Crystal, Space group, Case, measured, Functional, Remark, Result
half-Heusler NbIrSn, -, -, -, TASK, doubtful, hole mass (harmonic mean over directions) 0.668 m_e
tetragonal LaRhP, I4_1md, -, -, HSE06, -, density of states within about 0.2 eV of the Fermi level 0.404 states/eV per atom
tetragonal Sr2Ag, I4/mmm, constrained to the Ba2Ag lattice, -, LDA, doubtful, density of states within about 0.2 eV of the Fermi level 0.989 states/eV per atom
orthorhombic Ge6SSe3Te2, Pmm2, -, -, SOGGA, -, formation energy -0.18 eV per atom
tetragonal BeMgSn2P4, I-42m, -, -, rVV10, -, volume 22.8 Å³ per atom
rhombohedral GaAl2B2P5, R3m, -, -, PET-MAD-S 1.6 (machine-learned potential), -, volume 16.8 Å³ per atom
orthorhombic InGaB2N4, Amm2, -, -, r2SCAN, -, static dielectric constant 18.5
monoclinic Zn2Sn2P3Sb, C2, -, -, r2SCAN, -, mean electron effective mass 0.07 electron masses
monoclinic ScSbO4, P2_1/c, -, -, B1WC, -, calculated band gap 3.80 eV
Hf3Ti6CN2, C2/m, -, -, AM05, -, density of states within about 0.4 eV of the Fermi level 0.658 states/eV per atom
triclinic KB3S5, P1, "ε_[010] = +1.2%, uniaxial", -, MACE-MPA-0 (machine-learned potential), -, "energy relative to the unstrained cell 1.046 meV/atom; uniaxial stress, positive in tension 1.296 GPa"
rhombohedral Cu5Sn, R32, -, -, MACE-MPA-0 (machine-learned potential), without LO-TO splitting, highest zone-center phonon frequency 220 cm⁻¹
tetragonal Sr3Sc2O6, I4/mmm, -, -, r2SCAN, -, lowest optical phonon at the zone centre (negative if imaginary) 68.72 cm⁻¹; mean electronic relative permittivity 3.735; long-wavelength refractive index (mean over directions) 1.933; birefringence (extraordinary less ordinary index) -0.009
orthorhombic Nb, Fddd, -, -, EAM (force field), -, energy relative to the bcc structure 87.06 meV/atom
orthorhombic Ag2Au, Immm, -, -, HSE06, doubtful: it includes the strain energy of another functional's geometry, formation energy -0.05 eV per atom
orthorhombic GaS, Pnnm, -, GaS (P63/mmc): band gap = 2.5 eV, HSE06, -, calculated band gap 3.05 eV
trigonal HfZr2S2Se4, P3m1, -, -, HSE06+D3(BJ), -, calculated band gap 0.80 eV
monoclinic Ba3Sr5Ge16, Pm, -, -, PBEsol, doubtful: the result may have an error that comes from the set-up or the analysis, mean distance from the Ge site to its first shell of neighbours 2.961 Å
FePt2Ni, P4/mmm, +0.5% biaxial strain in the (001) plane, -, HSE06, -, lowest optical phonon at the zone centre (negative if imaginary) 103.3 cm⁻¹
tetragonal YCuAl5, P4/mmm, -, -, HSEsol, -, lowest optical phonon at the zone centre (negative if imaginary) 141.4 cm⁻¹
hexagonal YTiPt4Al2, P-6m2, constrained to the YScPt4Al2 lattice, -, v2-sregTM, -, calculated band gap 0.00 eV
orthorhombic Zn3TaVO8, Cmc2_1, -, -, PBEsol, doubtful, mean electron effective mass 4.38 electron masses
KHO, Cmc21, -, "KHO (orthorhombic): refractive index = 1.497 (at 589 nm, greatest principal value)", LDA, -, mean electronic relative permittivity 2.536; long-wavelength refractive index (mean over directions) 1.592
rhombohedral B7P2N3Sb2, R3m, -, -, GFN1-xTB (tight binding), -, density of states within about 0.4 eV of the Fermi level 0.111 states/eV per atom
orthorhombic Pb2MnO3, Immm, -, -, LDA, not the ground state; doubtful: it includes the strain energy of another functional's geometry, formation energy -1.34 eV per atom
orthorhombic LaScO3, Pnma, -, band gap = 6.0 eV (onset of optical conductivity), GW (G₀W₀@r²SCAN), -, calculated smallest direct gap 6.668 eV
monoclinic Ba2HgO2Br2, C2/m, -, -, r²SCAN+D4, -, lowest optical phonon at the zone centre (negative if imaginary) 64.72 cm⁻¹; mean electronic relative permittivity 3.651; long-wavelength refractive index (mean over directions) 1.911
monoclinic GaBAsSb, Cc, -, -, r2SCAN, without LO-TO splitting, highest zone-center phonon frequency 575 cm⁻¹
tetragonal AgLiHgSiTe4, I-4, -, -, Hartree-Fock+SOC, -, shear modulus (Hill average) 15.00 GPa; Young's modulus (Hill average) 38.38 GPa; elastic constant C11 46.17 GPa; elastic constant C12 26.35 GPa; elastic constant C13 19.71 GPa
Hf2V2W3, R-3m, -, -, PBEsol, -, lowest optical phonon at the zone centre (negative if imaginary) 92.23 cm⁻¹; resistivity from phonons at 300 K (in the basal plane) 36.62 μΩ cm; resistivity from phonons at 300 K (along c) 32.97 μΩ cm; electron-phonon coupling constant λ 0.784; electrons' mean free path at 300 K 2.623 nm
rhombohedral CaCdBr2, R-3m, -, -, HISS, -, calculated smallest direct gap 2.505 eV
rhombohedral Zn3MoO6, R3, -, -, r²SCAN+D3(BJ)-ATM, -, volume 10.7 Å³ per atom